In8WSSe6 [P3m1], at 0.5 GPa / r2SCAN meta-GGA / density of states within about 0.4 eV of the Fermi level 0.232 states/eV per atom
trigonal SnZrNb2S8 [P3m1] / r2SCAN+D3(BJ)-ATM / density of states within about 0.4 eV of the Fermi level 0.345 states/eV per atom
monoclinic InSn2 [P2] / DFT (PBEsol) (remark: doubtful) / density of states within about 0.4 eV of the Fermi level 0.522 states/eV per atom
trigonal NiMoAl10 [P312] / DFT-LDA / density of states within about 0.4 eV of the Fermi level 0.501 states/eV per atom
KCo2In9 [P6/mmm], at 0.5 GPa / r2SCAN meta-GGA / density of states within about 0.4 eV of the Fermi level 0.284 states/eV per atom
monoclinic W2MoCrC4 [Cm] / r2SCAN meta-GGA / density of states within about 0.4 eV of the Fermi level 0.226 states/eV per atom / energy relative to the Pmm2 order with 44% unlike pairs -3.800 meV/atom
monoclinic Mn2IrPd [C2/m], -1% biaxial strain in the (001) plane / DFT (PBEsol) / density of states within about 0.4 eV of the Fermi level 1.015 states/eV per atom / largest spin moment on one atom 2.912 μB / energy relative to the unstrained cell 2.596 meV/atom / mean in-plane stress, positive in tension -3.058 GPa
rhombohedral Rh5PtB6 [R32], +0.5% biaxial strain in the (0001) plane / DFT (PBEsol) / density of states within about 0.4 eV of the Fermi level 0.235 states/eV per atom / energy relative to the unstrained cell 0.440 meV/atom / mean in-plane stress, positive in tension 1.476 GPa
trigonal GeSiCSn [P3m1] / DFT (PBEsol) / density of states within about 0.4 eV of the Fermi level 0.336 states/eV per atom
cubic La3Pt3Bi4 [I-43d] / r2SCAN meta-GGA / density of states within about 0.4 eV of the Fermi level 0.769 states/eV per atom
Nb3WO8 [P2/m], +2% biaxial strain in the (001) plane, other dimensions held / DFT (PBE) / density of states within about 0.4 eV of the Fermi level 0.490 states/eV per atom / energy relative to the unstrained cell 14.13 meV/atom / mean in-plane stress, positive in tension 9.476 GPa
tetragonal MnFe2Ni9 [P4/mmm], +1.5% biaxial strain in the (001) plane / RPBE / density of states within about 0.4 eV of the Fermi level 0.760 states/eV per atom / spin polarisation near the Fermi level -39.57 % / largest spin moment on one atom 3.208 μB
alpha-Ti3C2Al / DFT (PBE) / density of states within about 0.4 eV of the Fermi level 0.327 states/eV per atom
monoclinic In4Al2N3Sb3 [Cm] / SCAN / density of states within about 0.4 eV of the Fermi level 0.193 states/eV per atom
monoclinic NiAuAg6In4 [Cm], -1% biaxial strain in the (010) plane / DFT-LDA / density of states within about 0.4 eV of the Fermi level 0.359 states/eV per atom
monoclinic ZrGeSi [P2], at 8 GPa / r2SCAN meta-GGA / density of states within about 0.4 eV of the Fermi level 0.309 states/eV per atom
trigonal CrTiNbN3 [P-3m1], P-3m1 order with 33% unlike pairs / DFT (PBEsol) / density of states within about 0.4 eV of the Fermi level 0.445 states/eV per atom / spin polarisation near the Fermi level 3.19 % / largest spin moment on one atom 2.269 μB / energy relative to the P3m1 order -1.048 meV/atom
C14 HfAl2 [P63/mmc], -1.6% biaxial strain in the (0001) plane / DFT (PBE) / density of states within about 0.4 eV of the Fermi level 0.338 states/eV per atom / energy relative to the unstrained cell 8.207 meV/atom / mean in-plane stress, positive in tension -4.744 GPa
trigonal ordered Ge0.5Si4.5C [P3m1], +0.75% biaxial strain in the (0001) plane / DFT (PBE) / density of states within about 0.4 eV of the Fermi level 0.085 states/eV per atom / energy relative to the unstrained cell 1.003 meV/atom / mean in-plane stress, positive in tension 1.386 GPa
WFeB [Fmmm] / DFT (PBE) / density of states within about 0.4 eV of the Fermi level 0.660 states/eV per atom / largest spin moment on one atom 1.945 μB [measured: WFeB (Pnma): ordered moment 0.8 μB (for Fe, 8 K, neutron powder diffraction)]
trigonal Ta2Re2SeTe7 [P3m1], at 4.5 GPa / optB88-vdW / density of states within about 0.4 eV of the Fermi level 0.709 states/eV per atom
rhombohedral Co3NiSi8 [R-3m] / MS2 / density of states within about 0.4 eV of the Fermi level 0.263 states/eV per atom
hexagonal Li9Ge4 [P6_3/mmc] / DFT (PBE) / density of states within about 0.4 eV of the Fermi level 0.206 states/eV per atom
trigonal GaAlNAs [P3m1] / DFT-LDA / density of states within about 0.4 eV of the Fermi level 0.115 states/eV per atom